Simulation summary

compound  space group  case  lab value  method  remark  result
SeZn  #36  -  SeZn (F-43m): shear modulus = 28.5 GPa (polycrystal), Young's modulus = 67 GPa (polycrystal, standard CVD), Poisson's ratio = 0.28 (polycrystal, CVD), longitudinal speed of sound = 4.27 km/s (298 K), transverse speed of sound = 2.46 km/s, Debye temperature = 273 K (from elastic constants, from measured elastic constants)  r²SCAN  -  GH 29.45 GPa; E_Hill 76.76 GPa; Poisson's ratio (Hill) 0.303; isotropic aggregate VP 4.449 km s⁻¹; polycrystalline shear wave velocity 2.365 km s⁻¹; θD from elastic constants 277.6 K
CNNbZr  #156  Ta-for-Zr substitution (Ta(Zr)) (site 3 of 3), sublattice concentration 1/12  -  HSE06  -  density of states within about 0.4 eV of the Fermi energy 0.213 states/eV per atom
NiZnAl4  I41/amd  -  -  SevenNet-l3i5 (machine-learned potential)  -  c44 34.00 GPa; Poisson's ratio (Hill) 0.374; isotropic aggregate VP 5.574 km s⁻¹; polycrystalline shear wave velocity 2.497 km s⁻¹; θD from elastic constants 330.6 K
Ga₄NP₃  #156  -  -  r²SCAN  -  ΔHf -0.4 eV atom⁻¹
Cd₂Mg₂S₃Se  #8  (0 1 0) face, 6.2 Å slab  -  HSE06  -  ionization potential (IP) 6.6 eV
V7Pt  I4/mmm  (100) surface, 4.2 Å film  -  r²SCAN  -  density of states within about 0.2 eV of the Fermi energy 1.547 states/eV per atom
AgS₂Y  #12  neutral vacancy on the S sublattice (V(S)) (site 2 of 2), 32-atom supercell, referenced to the pure elements  -  PBEsol  -  formation enthalpy 3.1 eV
Ag₂BaP₂Sr  #164  Te-for-P substitution (Te(P)), sublattice concentration 1/8  -  PBEsol+D3  doubtful: it includes the strain energy of another functional's geometry  substitutional energy 0.1 eV
hexagonal Ni₃Sn  -  Fe-for-Sn substitution (Fe(Sn)), sublattice concentration 1/6  -  r²SCAN  -  lattice parameter a 5.203 Å; cell length c 4.188 Å; doped-site bond distance d_avg, averaged over the 12 nearest neighbours 2.551 Å; ΔV_atom/V_atom -2.068 %
Zr2Ge  P31m  -  -  HSE06  -  density of states within about 0.4 eV of the Fermi energy 0.487 states/eV per atom
Cr₂MoWZr₂  #12  -  -  LDA  doubtful: it includes the strain energy of another functional's geometry  mixing energy relative to Zr₂WMo₃ and Zr₂WCr₃ in the R-3m structure 10.85 meV/atom
Mg₅N₈Ta₃  #166  neutral vacancy on the Mg sublattice (V(Mg)) (site 1 of 3), 32-atom host supercell  -  SCAN+rVV10  -  density of states within about 0.4 eV of the Fermi energy 0.017 states/eV per atom
HgPoSe₂  #12  2D form, N = 4 layers  -  r2SCAN+D3(BJ)  -  directional harmonic mean hole mass ⟨1/mh*⟩⁻¹ 0.644 m₀
Cl₅InK₄  #87  -  -  HSE06  -  atomic volume 32 Å³/atom
CsCl-type GaRh  -  -  a = 3.01 Å (CsCl type)  r²SCAN  -  lattice parameter a 3.005 Å; density 10.56 g/cm³; nearest-neighbor distance averaged over all atoms 2.603 Å; separation of the closest pair of atoms 2.603 Å
As₂La  #14  (0 1 0) face, 10.2 Å slab  -  PET-MAD-S 1.6+D3(BJ) (machine-learned potential)  -  surface formation energy 1.0 J m⁻²
alpha-Sr2VO4  I4/mmm  (100) surface, 7.6 Å film  -  r2SCAN+rVV10  doubtful: it includes the strain energy of another functional's geometry  surface formation energy 1.3 J m⁻²
La₅Pb₃Zn  #193  neutral antisite La on the Zn sublattice (La(Zn)), 36-atom supercell, referenced to the pure elements  -  PBEsol  -  formation enthalpy 0.5 eV
InPbRu  #74  -  -  r2SCAN+SOC  -  density of states within about 0.4 eV of the Fermi energy 0.665 states/eV per atom
Sb₂SrZn  #139  neutral vacancy on the Sr sublattice (V(Sr)), 40-atom host supercell  -  r²SCAN  -  calculated highest occupied to lowest unoccupied eigenvalue gap 0.000 eV
Sc5Pd4Zn  P4/mmm  neutral Sc-on-Zn antisite, 40-atom cell, from the pure elements  -  SOGGA  doubtful: it includes the strain energy of another functional's geometry  formation enthalpy 1.5 eV
NiO₃Sr  #186  (10-10) face, 18.5 Å slab  -  HSE06  -  ionization potential (IP) 5.5 eV
MgRh₅Y₄  #123  -  -  HSE06  -  density of states within about 0.4 eV of the Fermi energy 0.290 states/eV per atom
Zr2Sn3S3Se7  Cm  neutral S vacancy (next to 1 Sn and 2 Zr), 30-atom cell  -  rVV10  -  density of states within about 0.4 eV of the Fermi energy 0.230 states/eV per atom
Al₃La₂Pt₄Sc  #21  -  -  PBEsol  -  density of states within about 0.4 eV of the Fermi energy 0.747 states/eV per atom
CuTaZn₂  -  thin (110)-oriented layer, slab thickness of about 8 Å  -  WC  -  workfunction 3.9 eV
AlCaInS₄  #63  neutral H interstitial (Hᵢ), 28-atom host supercell  -  r²SCAN  -  calculated largest spacing between adjacent energy levels near the Fermi level 1.239 eV; calculated highest occupied to lowest unoccupied eigenvalue gap 0.000 eV
Ir2Si  Pnma  (100) surface, 5.3 Å film  -  LDA  doubtful: it includes the strain energy of another functional's geometry  surface formation energy 3.1 J m⁻²
BaSi2  P6/mmm  Au substituting for Si, 12.5% Au  -  PBEsol  -  density of states within about 0.4 eV of the Fermi energy 0.427 states/eV per atom
Ba2CuZn  P63/mmc  (10-10) surface, 7.7 Å film  -  r²SCAN  -  nearest-neighbor distance averaged over all atoms 2.916 Å; distance between the top and bottom atomic planes of the slab 6.603 Å; separation of the closest pair of atoms 2.538 Å
Cu₂SSe₃SiZn  #8  -  -  HSE06  -  atomic volume 21 Å³/atom
Cu₃Ni₇  #12  -  -  PBEsol  -  density of states within about 0.2 eV of the Fermi energy 1.235 states/eV per atom; spin polarization near EF -58.42 %; GH 88.08 GPa; E_Hill 232.0 GPa; highest spin magnetic moment among all atomic sites 0.473 Bohr magnetons; Poisson's ratio (Hill) 0.317